Relaxed structures from a DFT study of Er on Ti's site in SrTiO3 (Pm-3m)

They can include metastable forms and reference structures, such as a clean host or a free molecule. Learned potentials proposed many of the starting structures, and made any amorphous part.

A periodic cell (ErO36Sr12Ti11, charge -1), relaxed in r2SCAN with forces of up to 0.17 eV/Å left:
60
Lattice="3.9067 7.8133 3.9067 3.9067 3.9067 -7.8133 -3.9067 7.8133 -3.9067" pbc="T T T"
O 0.016 9.891 -9.696
O 2.088 9.835 -7.823
Sr -0.026 11.662 -7.82
Sr 3.929 15.672 -7.769
O 1.71 13.504 -7.678
O 3.768 5.595 -6.09
O 2.127 7.805 -5.95
O 0.035 9.602 -6.046
O 3.899 13.531 -6.015
O 2.097 15.615 -5.955
Ti 1.947 5.849 -5.883
Ti -1.941 9.752 -5.881
Ti 1.958 9.773 -5.87
Ti 5.846 9.771 -5.872
Ti 1.954 13.669 -5.857
O -0.01 6.025 -5.764
O 3.89 9.991 -5.781
O 5.722 15.588 -5.775
O 5.596 7.951 -5.701
O 1.795 11.7 -5.721
O -1.708 9.922 -4.054
Sr 0.051 7.787 -3.964
O 2.071 5.965 -3.917
Sr 3.87 7.822 -3.865
O 1.855 9.647 -3.908
O 5.963 9.913 -3.903
Sr 3.91 11.72 -3.921
Sr 0.049 11.755 -3.924
O 5.674 13.586 -3.933
O 2.066 13.757 -3.889
Sr 3.903 15.614 -3.927
O 2.131 3.908 -2.113
O -1.673 7.663 -2.109
O 3.934 9.587 -2.062
O 2.18 11.722 -2.07
O 0.03 5.621 -2.049
Ti -1.926 5.839 -1.965
Ti 1.967 5.83 -1.963
Er -1.948 9.759 -1.959
Ti 5.852 9.781 -1.969
O 0 13.527 -2.043
Ti 1.974 13.643 -1.96
O 1.797 7.804 -1.876
Ti 1.97 9.758 -1.946
O 1.822 15.617 -1.87
O 0.02 2.081 -1.823
O 3.883 6.01 -1.771
O 0.149 10.019 -1.75
O 5.655 11.702 -1.845
Sr -0.016 15.573 -0.072
Sr -0.015 3.915 -0.024
O 1.83 5.762 -0.001
Sr 0.03 7.779 0.002
Sr 3.922 7.819 0.006
O 5.767 9.666 -0.032
O 2.147 9.842 0.009
Sr 3.918 11.704 -0.005
O 1.866 13.519 -0.014
O 2.108 7.832 1.851
Ti 1.958 9.755 1.944

A periodic cell (ErO36Sr12Ti11, charge +1), relaxed in r2SCAN with forces of up to 0.20 eV/Å left:
60
Lattice="3.9067 7.8133 3.9067 3.9067 3.9067 -7.8133 -3.9067 7.8133 -3.9067" pbc="T T T"
O 0.634 12.118 -9.667
O 1.835 9.812 -7.872
O -1.789 9.88 -7.857
O 2.194 5.942 -7.819
Sr -0.008 7.862 -7.79
Sr 3.985 11.697 -7.689
O 2.276 13.678 -7.666
Sr -0.061 11.667 -7.495
O 3.93 9.778 -6.037
O 3.934 17.423 -6.019
Ti 1.868 5.822 -5.881
Ti -1.994 9.725 -5.86
Ti 5.846 9.744 -5.859
O 2.017 11.698 -5.85
O 0.025 13.62 -5.937
O 2.093 7.763 -5.821
Ti 2.005 9.787 -5.809
O 5.813 11.743 -5.802
Ti 5.875 13.624 -5.839
Ti 1.989 13.709 -5.823
O 1.922 15.61 -5.758
O 0.037 9.755 -5.726
O 3.98 13.769 -5.621
O 3.871 5.638 -5.533
Sr 0.135 7.775 -4.014
O -2.181 9.606 -4.048
O 1.783 5.79 -3.907
O -1.863 6.128 -3.867
O 5.765 9.683 -3.937
O 2.221 9.806 -3.936
Sr 3.899 11.721 -3.89
Sr 0.041 11.758 -3.929
O 1.868 13.55 -3.864
Sr 3.944 7.83 -3.844
O 0.214 9.628 -2.276
O -1.781 3.939 -2.066
O 5.796 11.712 -2.1
O 3.92 13.707 -2.082
O 1.98 15.618 -2.144
Ti -1.95 5.723 -1.959
O 2.126 7.808 -2.032
Er -1.797 9.76 -1.966
Ti 1.931 13.68 -1.954
O 1.862 3.931 -1.88
Ti 1.943 5.909 -1.948
Ti 2.037 9.757 -1.916
Ti 5.91 9.795 -1.942
O 0.011 13.669 -1.877
O -0.061 6.162 -1.841
O 3.963 9.766 -1.823
O 1.989 11.738 -1.812
Sr 0.023 3.941 -0.019
O 2.057 5.968 -0.024
Sr 3.928 7.79 -0.041
O 1.792 9.701 -0.003
Sr 0.042 11.72 0.031
Sr 3.969 11.671 -0.022
O 3.905 9.702 1.713
O 1.922 3.987 1.815
Sr 3.823 7.75 3.731

A periodic cell (ErO36Sr12Ti11, charge +1), relaxed in r2SCAN with forces of up to 0.23 eV/Å left:
60
Lattice="3.9067 7.8133 3.9067 3.9067 3.9067 -7.8133 -3.9067 7.8133 -3.9067" pbc="T T T"
O 1.709 11.604 -9.991
Er 1.861 13.726 -9.766
O 1.976 7.755 -9.646
O 2.112 15.786 -9.436
O 2.041 9.868 -7.808
Sr 0.015 11.539 -7.72
O 1.761 13.377 -7.678
O 2.345 7.646 -6.07
O 3.554 6.751 -5.965
O 1.917 15.601 -6.012
Ti 1.826 5.687 -5.862
O 0.092 9.548 -5.936
Ti -1.961 9.675 -5.89
O 3.883 13.637 -5.913
Ti 1.931 13.688 -5.859
O 0.026 5.846 -5.803
O 3.919 9.824 -5.79
Ti 1.99 9.852 -5.838
O 3.909 17.398 -5.821
O 2.198 3.914 -5.658
O -1.936 7.785 -5.701
O -0.012 13.655 -5.707
O 1.893 11.662 -5.631
O -1.942 10.003 -4.048
Sr 3.905 15.58 -3.96
O 2.028 6.024 -3.925
Sr -0.039 7.793 -3.88
O 1.946 9.534 -3.92
O 5.876 10.005 -3.854
Sr -0.035 11.734 -3.897
Sr 3.867 11.694 -3.929
O 5.82 13.435 -3.89
O 2.038 13.795 -3.888
O 1.958 17.423 -3.921
Sr 3.905 7.917 -3.779
O 1.983 3.913 -2.158
O 1.919 11.703 -2.133
Ti 1.994 5.842 -2.022
Ti -1.977 5.853 -1.984
O 0.002 5.913 -2.031
Ti 1.942 9.738 -1.953
Ti 5.889 9.728 -1.981
O 3.946 9.853 -1.958
Ti 1.888 13.628 -1.974
O 0.026 13.754 -2.022
O 0.056 9.663 -1.912
O 2.043 7.808 -1.806
Sr 0.03 3.992 -0.288
O 1.875 5.697 0.014
Sr 0.047 7.796 -0.028
Sr 3.905 7.807 -0.014
O 1.983 9.891 -0.009
Sr 3.885 11.648 0.007
Sr 0.061 11.697 0.034
O 1.936 13.456 -0.028
O 1.972 7.822 1.786
Ti 1.917 5.85 1.917
Ti 1.941 9.726 1.938
O 3.912 9.733 1.932
Sr 3.858 7.721 3.771

A periodic cell (ErO78Sr26Ti25, charge -1), relaxed in r2SCAN:
130
Lattice="11.72 3.9067 0 0 11.72 -3.9067 3.9067 0 11.72" pbc="T T T"
O 2.224 11.57 -2.118
O 7.843 13.475 -2.069
O 3.932 9.528 -2.009
Ti 1.954 9.747 -1.953
Ti 9.763 9.777 -1.96
O 9.92 11.713 -2.005
Ti 9.748 13.684 -1.962
O 1.808 7.781 -1.859
Ti 5.84 9.772 -1.947
O 7.816 9.895 -1.889
O 5.706 11.708 -1.905
O 11.725 13.819 -1.875
O 2.182 2.121 -0.151
Sr 7.817 3.899 -0.023
Sr 3.967 3.954 -0.035
O 1.877 5.763 -0.001
O 9.571 5.806 -0.005
O 5.948 5.916 -0.002
Sr 3.917 7.811 0.005
Sr 7.813 7.821 0.01
Sr 11.697 7.841 -0.019
O 5.797 9.706 -0.002
O 9.835 9.831 0.007
O 2.033 9.867 0.006
Sr 3.933 11.692 0.023
Sr 7.821 11.715 -0.006
Sr 11.712 11.726 0
O 9.685 13.621 0.006
O 11.571 5.616 1.749
O 6.094 3.924 1.883
O 3.906 5.719 1.879
Ti 9.747 5.849 1.948
O 2.101 7.848 1.865
O 9.924 7.827 1.909
O 7.816 9.64 1.894
O 5.985 11.722 1.866
O 11.726 13.567 1.86
Er 1.956 1.954 1.956
Ti 5.885 1.965 1.963
O 9.537 3.892 2.028
Ti 1.954 5.883 1.957
Ti 5.884 5.853 1.963
O 5.712 7.823 2.009
Ti 1.956 9.766 1.952
Ti 5.87 9.757 1.964
Ti 9.791 9.764 1.952
O 3.913 9.909 2.028
O 11.699 10.007 2.015
O 9.608 11.735 2.012
Ti 9.753 13.656 1.969
O 1.69 4.059 2.124
O 7.789 6.061 2.073
O 4.062 2.201 2.161
O 6.062 2.006 3.916
Sr 7.814 3.916 3.933
Sr 11.663 3.863 3.948
O 5.76 5.786 3.904
O 9.877 5.91 3.922
O 2.03 6.018 3.934
Sr 3.916 7.826 3.906
Sr 7.824 7.83 3.919
O 9.708 9.716 3.911
O 5.935 9.841 3.898
Sr 3.903 11.714 3.912
Sr 7.8 11.706 3.889
Sr 11.714 11.731 3.922
O 13.594 13.559 3.925
O 9.92 13.724 3.903
Sr 3.935 3.967 3.964
Sr 11.685 7.835 3.979
O 1.729 1.787 4.063
O 3.912 1.861 5.728
O 5.954 7.81 5.734
O 9.862 3.912 5.819
O 7.81 5.775 5.766
O 13.759 7.825 5.79
O 3.913 9.678 5.78
O 11.721 9.685 5.805
O 9.859 11.718 5.816
Ti 9.748 13.682 5.85
Ti 5.866 1.945 5.852
O 5.765 3.913 5.924
Ti 13.674 5.845 5.895
Ti 5.878 5.874 5.867
Ti 9.787 5.855 5.877
O 3.906 5.951 5.945
O 9.678 7.817 5.909
Ti 5.854 9.762 5.866
O 7.817 9.849 5.92
Ti 9.77 9.766 5.862
Ti 13.686 9.772 5.858
O 5.78 11.71 5.935
Ti 13.659 13.661 5.855
O 7.825 2.08 6.002
O 13.577 3.898 6.042
O 13.584 11.725 5.991
O 11.728 13.761 5.957
O 11.699 5.963 6.067
Sr 7.853 11.698 7.745
O 5.728 1.858 7.776
Sr 3.918 3.914 7.812
Sr 7.821 3.922 7.807
Sr 11.714 3.894 7.824
O 9.617 5.812 7.823
O 5.944 5.975 7.799
Sr 3.902 7.803 7.817
Sr 7.822 7.805 7.804
Sr 11.739 7.83 7.837
O 5.788 9.611 7.791
O 13.604 9.693 7.827
O 9.83 9.818 7.814
Sr 3.883 11.661 7.759
Sr 11.715 11.705 7.805
O 9.661 13.624 7.803
O 13.777 13.751 7.82
O 13.811 5.958 7.856
O 7.839 1.853 9.565
O 5.96 3.918 9.592
O 11.713 5.735 9.629
Ti 5.864 1.969 9.738
O 13.774 3.902 9.704
O 3.905 5.72 9.697
O 9.931 7.801 9.714
O 9.675 3.904 9.814
Ti 5.862 5.864 9.774
Ti 9.785 5.882 9.756
Ti 13.674 5.866 9.779
O 3.907 2.046 9.903
O 7.812 5.969 9.867
O 13.554 7.813 9.86

A periodic cell (ErO78Sr26Ti25, charge +1), relaxed in r2SCAN:
130
Lattice="11.72 3.9067 0 0 11.72 -3.9067 3.9067 0 11.72" pbc="T T T"
O 1.603 11.618 -2.134
Ti 9.745 9.748 -1.981
Ti 1.923 9.782 -1.959
O 3.9 9.927 -1.975
O 9.618 11.704 -2.044
Ti 9.777 13.602 -1.961
O 7.856 13.834 -1.969
O 7.813 9.658 -1.906
Ti 5.854 9.793 -1.948
O 11.711 13.424 -1.916
O 2.079 7.802 -1.823
O 6.031 11.722 -1.848
Sr 11.743 7.932 -0.235
O 1.91 2.193 -0.135
Sr 7.76 3.865 -0.051
Sr 3.918 3.943 -0.027
O 1.912 5.736 0.004
O 9.726 5.67 0.028
O 5.924 5.964 0.013
Sr 3.92 7.831 -0.004
Sr 7.79 7.802 -0.047
O 5.841 9.657 0.002
O 1.991 9.919 0.012
O 9.847 9.852 0.027
Sr 3.959 11.695 0.042
Sr 7.839 11.714 -0.008
Sr 11.763 11.717 -0.008
O 9.752 13.567 0.019
O 5.778 3.912 1.841
O 10.151 7.651 1.849
O 1.997 7.863 1.814
O 5.982 11.692 1.819
Ti 5.787 5.859 1.95
O 3.933 5.994 1.91
O 11.364 6.765 1.894
O 7.918 9.555 1.911
O 11.724 13.636 1.946
O 3.977 1.783 2.01
Er 1.89 2.007 1.968
Ti 5.873 1.955 1.961
Ti 9.646 5.675 1.957
O 7.836 5.822 2.019
Ti 1.941 5.892 1.954
Ti 5.891 9.737 1.967
Ti 1.969 9.758 1.965
O 3.949 9.801 1.996
O 11.748 9.84 2.019
Ti 9.808 9.893 1.958
Ti 9.759 13.731 1.967
O 10.058 3.898 2.08
O 5.9 7.811 2.078
O 9.709 11.706 2.082
O 2.153 4.089 2.233
O 5.921 2.062 3.907
O 5.835 5.732 3.904
O 9.834 5.905 3.92
Sr 3.925 7.831 3.907
Sr 7.8 7.816 3.944
O 9.768 9.625 3.905
O 5.935 9.889 3.895
Sr 3.907 11.705 3.91
Sr 7.792 11.74 3.929
Sr 11.724 11.753 3.93
O 13.663 13.505 3.931
O 9.807 13.754 3.912
Sr 11.72 3.794 4.029
Sr 3.967 3.929 3.973
Sr 7.784 3.874 3.966
O 13.702 10.004 3.958
O 1.713 1.765 4.059
Sr 11.746 7.913 4.072
O 5.867 7.815 5.703
O 3.911 1.901 5.802
O 9.785 3.897 5.795
O 7.815 5.85 5.813
O 13.7 7.823 5.766
O 3.919 9.79 5.824
O 9.734 11.716 5.755
Ti 5.872 1.933 5.865
O 7.83 1.984 5.898
Ti 13.665 5.841 5.898
O 3.919 5.866 5.911
Ti 5.883 5.872 5.86
Ti 9.788 5.892 5.859
Ti 5.867 9.765 5.866
O 7.823 9.752 5.888
Ti 9.761 9.792 5.861
O 11.724 9.789 5.869
Ti 13.699 9.794 5.85
O 11.723 13.632 5.887
Ti 9.745 13.687 5.857
Ti 13.653 13.651 5.851
O 5.852 3.901 5.972
O 11.69 5.88 6.032
O 9.772 7.813 5.962
O 5.897 11.72 5.973
O 13.655 3.891 6.077
O 13.695 11.729 6.058
Sr 3.859 11.633 7.674
O 5.825 1.806 7.771
Sr 3.893 3.912 7.773
Sr 7.804 3.926 7.809
Sr 11.703 3.917 7.838
O 9.672 5.762 7.838
O 5.928 6.024 7.8
Sr 3.915 7.797 7.808
Sr 7.827 7.836 7.815
Sr 11.72 7.829 7.831
O 5.849 9.605 7.796
O 13.65 9.648 7.843
O 9.785 9.87 7.819
Sr 7.822 11.714 7.794
Sr 11.702 11.713 7.8
O 9.756 13.56 7.807
O 13.71 13.797 7.832
O 13.702 5.999 7.852
O 5.796 3.93 9.544
O 13.637 3.889 9.645
Ti 5.842 1.973 9.734
O 7.811 1.991 9.717
O 3.91 5.949 9.72
Ti 5.886 5.896 9.742
O 11.708 5.903 9.727
O 9.684 7.819 9.677
O 3.886 1.904 9.751
O 7.814 5.777 9.84
Ti 13.672 5.842 9.758
Ti 9.757 5.875 9.753
O 9.807 3.898 9.871
O 13.708 7.803 9.902

A periodic cell (ErO36Sr12Ti11, charge -1), relaxed in r2SCAN:
60
Lattice="3.9067 7.8133 3.9067 3.9067 3.9067 -7.8133 -3.9067 7.8133 -3.9067" pbc="T T T"
Sr 3.879 7.829 -7.836
O 1.972 9.721 -7.81
Sr -0.026 11.7 -7.784
O 1.919 13.668 -7.666
Ti 1.91 5.857 -5.862
O 3.757 5.859 -5.875
Ti -1.958 9.764 -5.901
O 0.012 9.78 -5.912
Ti 1.948 9.765 -5.856
O 3.9 9.815 -5.873
Ti 5.849 9.801 -5.869
Ti 5.857 13.672 -5.86
O 5.848 15.592 -5.862
O 3.904 17.544 -5.863
O -0.031 5.892 -5.847
O 1.923 7.824 -5.848
O 5.87 7.961 -5.847
O 1.935 11.709 -5.821
O -0.013 13.664 -5.801
Ti 1.953 13.672 -5.82
O 3.906 13.663 -5.849
O 1.951 15.629 -5.818
O -1.933 9.779 -4.056
O 1.918 5.882 -3.897
Sr 0.024 7.793 -3.932
Sr 3.879 7.829 -3.881
O 1.994 9.746 -3.917
O 5.867 9.818 -3.901
Sr 0.021 11.737 -3.933
Sr 3.896 11.724 -3.9
O 1.953 13.649 -3.875
O 5.82 13.674 -3.912
Sr 3.9 15.621 -3.898
O 1.978 3.917 -1.995
Ti 1.954 5.858 -1.956
O -1.934 7.662 -1.966
O 1.976 7.802 -1.967
O 3.937 9.733 -1.963
Er -1.955 9.766 -1.955
O 0.147 9.78 -1.951
Ti 1.992 9.765 -1.95
Ti 5.871 9.766 -1.966
O 2.005 11.721 -1.967
O 0.005 13.719 -1.952
O 1.963 15.626 -1.994
Ti -1.947 5.821 -1.946
O 0.007 5.796 -1.943
O 5.809 11.719 -1.937
Ti 1.94 13.671 -1.942
O 1.93 5.905 -0.005
Sr 0.021 7.792 0.022
Sr 3.911 7.817 -0.008
O 1.986 9.762 0.004
O 5.864 9.79 -0.031
Sr 0.023 11.731 0.023
Sr 3.912 11.714 -0.006
O 1.942 13.619 -0.004
O 3.904 9.775 1.936
O 1.962 7.845 1.958
Sr 3.879 7.802 3.88

A periodic cell (ErO36Sr12Ti11, charge +1), relaxed in HSE06:
60
Lattice="3.9067 7.8133 3.9067 3.9067 3.9067 -7.8133 -3.9067 7.8133 -3.9067" pbc="T T T"
O 1.707 11.577 -9.973
Er 1.857 13.723 -9.765
O 1.983 7.747 -9.656
O 2.122 15.814 -9.466
O 2.035 9.848 -7.804
Sr 0 11.534 -7.71
O 1.759 13.399 -7.648
O 3.526 6.758 -5.955
O 2.356 7.625 -6.039
O 1.908 15.603 -5.989
Ti 1.819 5.677 -5.871
O 0.102 9.564 -5.924
Ti -1.972 9.667 -5.9
O 3.886 13.648 -5.911
O 0.033 5.837 -5.8
O 3.922 9.829 -5.796
Ti 1.989 9.873 -5.838
Ti 1.934 13.702 -5.849
O 3.908 17.392 -5.822
O 2.201 3.918 -5.679
O -1.922 7.788 -5.726
O -0.013 13.651 -5.707
O 1.902 11.659 -5.649
O -1.944 9.981 -4.073
Sr 3.902 15.587 -3.96
O 2.021 5.995 -3.917
Sr -0.024 7.78 -3.883
O 1.959 9.558 -3.922
O 5.885 9.983 -3.851
Sr -0.033 11.748 -3.913
Sr 3.87 11.692 -3.931
O 5.813 13.447 -3.893
O 2.037 13.777 -3.878
O 1.967 17.446 -3.928
Sr 3.895 7.924 -3.775
O 1.982 3.917 -2.138
O 1.918 11.705 -2.115
Ti -1.977 5.847 -1.985
Ti 1.997 5.834 -2.031
O 0 5.904 -2.024
Ti 5.889 9.725 -1.988
O 3.953 9.85 -1.957
Ti 1.874 13.624 -1.974
O 0.033 13.76 -2.016
O 0.074 9.666 -1.921
Ti 1.941 9.738 -1.949
O 2.044 7.808 -1.833
Sr 0.025 3.995 -0.28
O 1.874 5.722 0.014
Sr 0.062 7.783 -0.025
Sr 3.895 7.81 -0.016
O 1.979 9.874 -0.009
Sr 3.873 11.642 0.018
Sr 0.07 11.709 0.039
O 1.929 13.472 -0.026
O 1.971 7.832 1.805
Ti 1.906 5.859 1.901
Ti 1.939 9.725 1.938
O 3.916 9.728 1.924
Sr 3.855 7.714 3.76

A periodic cell (ErO36Sr12Ti11, charge -1), relaxed in HSE06 with forces of up to 0.11 eV/Å left:
60
Lattice="3.9067 7.8133 3.9067 3.9067 3.9067 -7.8133 -3.9067 7.8133 -3.9067" pbc="T T T"
O 0.015 9.884 -9.698
O 2.082 9.829 -7.825
Sr -0.037 11.658 -7.806
Sr 3.939 15.675 -7.763
O 1.72 13.505 -7.656
O 3.746 5.601 -6.081
O 0.038 9.611 -6.045
O 3.901 13.533 -6.004
Ti 1.943 5.849 -5.884
O 2.115 7.807 -5.945
Ti -1.942 9.75 -5.885
Ti 1.957 9.775 -5.871
Ti 5.847 9.775 -5.87
Ti 1.955 13.671 -5.854
O 2.093 15.617 -5.948
O -0.015 6.018 -5.767
O 3.89 9.986 -5.786
O 5.729 15.586 -5.783
O 5.604 7.973 -5.708
O 1.8 11.698 -5.721
O -1.716 9.921 -4.079
Sr 0.06 7.781 -3.97
O 2.059 5.96 -3.915
Sr 3.862 7.828 -3.86
O 1.866 9.652 -3.912
O 5.958 9.908 -3.898
Sr 3.908 11.718 -3.921
Sr 0.053 11.761 -3.934
O 5.679 13.589 -3.934
O 2.059 13.748 -3.888
Sr 3.906 15.613 -3.926
O 2.122 3.912 -2.109
O -1.68 7.639 -2.108
O 3.937 9.593 -2.059
O 2.175 11.726 -2.066
O 0.031 5.624 -2.043
Ti -1.926 5.835 -1.967
Ti 1.966 5.831 -1.964
Er -1.948 9.76 -1.961
Ti 5.851 9.781 -1.967
O 0.002 13.536 -2.039
Ti 1.976 13.643 -1.962
O 1.808 7.804 -1.881
Ti 1.975 9.759 -1.946
O 5.655 11.699 -1.851
O 1.828 15.618 -1.88
O 0.019 2.078 -1.831
O 3.881 5.999 -1.776
O 0.174 10.012 -1.756
Sr -0.027 3.928 -0.03
O 1.837 5.774 -0.001
Sr 0.039 7.769 0.011
Sr 3.921 7.816 0.005
O 5.774 9.674 -0.034
O 2.144 9.836 0.01
Sr 3.919 11.703 -0.003
O 1.87 13.519 -0.02
O 2.099 7.836 1.86
Ti 1.959 9.757 1.944
Sr 3.883 7.751 3.832

A periodic cell (ErO36Sr12Ti11, net moment 1 μB), relaxed in HSE06 with forces of up to 0.22 eV/Å left:
60
Lattice="3.9067 7.8133 3.9067 3.9067 3.9067 -7.8133 -3.9067 7.8133 -3.9067" pbc="T T T"
O 0.005 9.859 -9.752
Er 1.959 13.649 -9.712
O 2.02 9.851 -7.834
Sr -0.088 11.612 -7.817
O 1.873 13.146 -7.581
O 2.071 15.606 -6.086
O 2.112 7.816 -5.954
O 0.026 9.617 -6.001
O 3.742 5.612 -5.946
Ti 1.93 5.798 -5.856
O -0.017 6.042 -5.85
Ti -1.939 9.732 -5.872
Ti 1.973 9.655 -5.891
O 3.92 13.596 -5.918
Ti 5.857 9.773 -5.842
O 3.893 9.955 -5.847
O 1.818 11.734 -5.774
Ti 5.862 13.67 -5.836
Ti 1.965 13.78 -5.808
O 5.767 15.59 -5.787
O 5.642 7.967 -5.617
O -1.829 9.945 -4.051
Sr 0.049 7.781 -3.96
O 1.905 9.765 -3.983
O 1.908 17.45 -3.972
Sr 0.008 3.887 -3.864
O 1.962 5.968 -3.921
O 5.925 9.979 -3.908
Sr 3.925 11.716 -3.926
Sr 0.014 11.762 -3.922
O 5.777 13.575 -3.922
O 2.003 13.753 -3.928
Sr 3.921 15.615 -3.92
Sr 3.805 7.85 -3.85
O -1.727 7.628 -2.201
O 2.104 3.918 -2.115
O 3.945 9.6 -2.057
O 2.185 11.741 -2.07
O 0.032 5.663 -1.975
Ti 1.972 5.837 -1.961
Ti 5.844 9.796 -1.979
O 0.009 13.546 -2.003
O 0.02 2.062 -1.903
Ti -1.916 5.845 -1.944
O 3.893 6.036 -1.874
O 1.817 7.834 -1.929
Ti 1.979 9.789 -1.908
Ti 1.982 13.642 -1.927
O 1.836 15.624 -1.878
O 0.173 10.035 -1.842
O 5.647 11.704 -1.838
Sr 0.001 15.592 -0.058
Sr 0.012 3.903 -0.05
O 1.91 5.759 -0.007
Sr 0.082 7.763 0.036
Sr 3.894 7.825 0.033
O 2.093 9.847 -0.017
Sr 0.09 11.792 0.037
O 1.936 13.5 -0.043
O 2.073 7.846 1.836

A periodic cell (ErO36Sr12Ti11, charge +1), relaxed in DD-RSH-CAM with forces of up to 0.19 eV/Å left:
60
Lattice="3.9067 7.8133 3.9067 3.9067 3.9067 -7.8133 -3.9067 7.8133 -3.9067" pbc="T T T"
O 1.723 11.568 -9.953
Er 1.878 13.72 -9.764
O 1.985 7.747 -9.669
O 2.113 15.82 -9.505
O 2.028 9.832 -7.799
Sr -0.002 11.54 -7.712
O 1.769 13.428 -7.644
O 2.354 7.609 -6.021
O 1.906 15.604 -5.964
Ti 1.807 5.678 -5.871
O 3.509 6.738 -5.948
O 0.107 9.582 -5.924
Ti -1.976 9.671 -5.894
Ti 5.843 13.638 -5.873
O 3.886 13.657 -5.903
O 0.026 5.834 -5.811
O -1.923 7.788 -5.751
O 3.923 9.832 -5.805
Ti 1.991 9.88 -5.84
Ti 1.929 13.698 -5.849
O 3.904 17.391 -5.827
O 2.188 3.92 -5.7
O 1.909 11.662 -5.668
O -0.018 13.651 -5.713
O -1.948 9.955 -4.076
Sr 3.892 15.595 -3.962
O 2.007 5.966 -3.917
Sr -0.015 7.78 -3.893
O 1.979 9.579 -3.929
Sr -0.031 11.748 -3.913
Sr 3.867 11.686 -3.936
O 5.811 13.456 -3.891
O 2.026 13.76 -3.883
O 1.97 17.463 -3.922
Sr 3.893 7.923 -3.779
O 5.883 9.963 -3.846
O 1.985 3.916 -2.118
O 1.928 11.705 -2.094
Ti -1.981 5.842 -1.984
Ti 1.991 5.834 -2.031
O -0.004 5.903 -2.015
Ti 1.949 9.738 -1.954
Ti 5.889 9.726 -1.976
O 3.954 9.845 -1.951
Ti 1.879 13.627 -1.979
O 0.035 13.764 -2.012
O 2.044 7.806 -1.85
O 0.093 9.662 -1.925
Sr 0.025 4 -0.273
O 1.883 5.749 0.013
Sr 0.068 7.78 -0.024
Sr 3.889 7.808 -0.015
O 1.978 9.857 -0.011
Sr 3.872 11.645 0.033
Sr 0.063 11.718 0.027
O 1.93 13.486 -0.027
O 1.969 7.837 1.824
Ti 1.909 5.867 1.908
O 3.916 9.723 1.919
Sr 3.864 7.701 3.762

A periodic cell (ErO36Sr12Ti11, charge -1), relaxed in DD-RSH-CAM:
60
Lattice="3.9067 7.8133 3.9067 3.9067 3.9067 -7.8133 -3.9067 7.8133 -3.9067" pbc="T T T"
O 0.016 9.868 -9.707
Sr 3.871 7.839 -7.847
O 2.07 9.814 -7.823
Sr -0.038 11.661 -7.798
Sr 3.945 15.672 -7.761
O 1.746 13.518 -7.648
O 3.737 5.621 -6.058
O 0.038 9.632 -6.035
O 3.903 13.546 -5.985
Ti 1.938 5.847 -5.886
O 2.088 7.806 -5.932
Ti -1.943 9.75 -5.889
Ti 1.957 9.773 -5.869
Ti 5.846 9.777 -5.869
Ti 1.957 13.673 -5.85
O 2.08 15.615 -5.934
O -0.023 6.005 -5.774
O 3.891 9.969 -5.798
O 5.742 15.581 -5.794
O 5.63 7.981 -5.724
O 1.817 11.694 -5.731
O -1.739 9.907 -4.088
Sr 0.059 7.78 -3.968
O 2.038 5.952 -3.913
Sr 3.862 7.831 -3.862
O 1.885 9.66 -3.914
O 5.951 9.899 -3.9
Sr 3.907 11.72 -3.92
Sr 0.051 11.759 -3.94
O 5.696 13.598 -3.932
O 2.042 13.733 -3.881
Sr 3.906 15.612 -3.924
O 2.105 3.916 -2.098
O -1.705 7.629 -2.096
O 3.945 9.605 -2.052
O 2.157 11.727 -2.054
O 0.031 5.64 -2.03
Ti -1.926 5.832 -1.967
Ti 1.966 5.835 -1.965
Er -1.947 9.758 -1.962
Ti 5.853 9.778 -1.968
O 0 13.556 -2.028
Ti 1.974 13.646 -1.959
O 1.832 7.805 -1.895
Ti 1.981 9.762 -1.945
O 5.672 11.699 -1.866
O 1.842 15.622 -1.895
O 0.017 2.062 -1.847
O 3.883 5.978 -1.789
O 0.183 9.99 -1.775
O 1.849 5.794 -0.002
Sr 0.047 7.767 0.015
Sr 3.922 7.814 0
O 5.788 9.69 -0.041
O 2.129 9.824 0.01
Sr 3.919 11.701 -0.004
O 1.877 13.527 -0.019
O 2.086 7.841 1.872
Ti 1.959 9.758 1.944
Sr 3.881 7.753 3.833

A periodic cell (ErO36Sr12Ti11, net moment 1 μB), relaxed in DD-RSH-CAM with forces of up to 0.15 eV/Å left:
60
Lattice="3.9067 7.8133 3.9067 3.9067 3.9067 -7.8133 -3.9067 7.8133 -3.9067" pbc="T T T"
O 0.007 9.851 -9.752
Er 1.959 13.65 -9.714
O 2.018 9.849 -7.827
Sr -0.087 11.621 -7.822
O 1.875 13.187 -7.575
O 2.066 15.615 -6.063
O 0.029 9.624 -6.002
O 3.734 5.624 -5.942
Ti 1.928 5.794 -5.861
O 2.099 7.808 -5.947
Ti 1.972 9.633 -5.888
Ti -1.938 9.734 -5.878
O 3.89 9.944 -5.85
O 3.921 13.605 -5.912
O -0.019 6.026 -5.849
Ti 5.853 9.78 -5.844
Ti 5.861 13.673 -5.84
Ti 1.964 13.789 -5.821
O 5.777 15.59 -5.791
O 1.829 11.723 -5.739
O 5.66 7.976 -5.643
O -1.837 9.926 -4.064
Sr 0.039 7.773 -3.95
O 1.915 9.759 -3.987
O 1.912 17.468 -3.973
Sr 0.007 3.887 -3.867
O 1.961 5.96 -3.92
O 5.922 9.967 -3.909
Sr 3.934 11.714 -3.914
Sr -0.006 11.762 -3.906
O 5.779 13.58 -3.924
O 1.999 13.736 -3.927
Sr 3.917 15.61 -3.922
Sr 3.813 7.852 -3.848
O -1.739 7.621 -2.177
O 2.1 3.921 -2.105
O 3.948 9.613 -2.054
O 2.169 11.74 -2.063
O 0.032 5.67 -1.975
Ti 1.971 5.843 -1.963
Ti 5.849 9.795 -1.979
O 0.007 13.562 -2
O 0.019 2.051 -1.911
Ti -1.916 5.84 -1.946
O 3.893 6.023 -1.873
O 1.833 7.832 -1.934
Ti 1.984 9.79 -1.912
O 0.182 10.017 -1.853
Ti 1.981 13.645 -1.936
O 1.847 15.622 -1.894
O 5.66 11.703 -1.846
Sr 0.015 3.902 -0.06
Sr 0.003 15.59 -0.061
O 1.912 5.773 -0.008
Sr 0.083 7.765 0.031
Sr 3.893 7.826 0.032
O 2.086 9.841 -0.017
Sr 0.093 11.795 0.032
O 1.935 13.511 -0.043
O 2.059 7.85 1.843
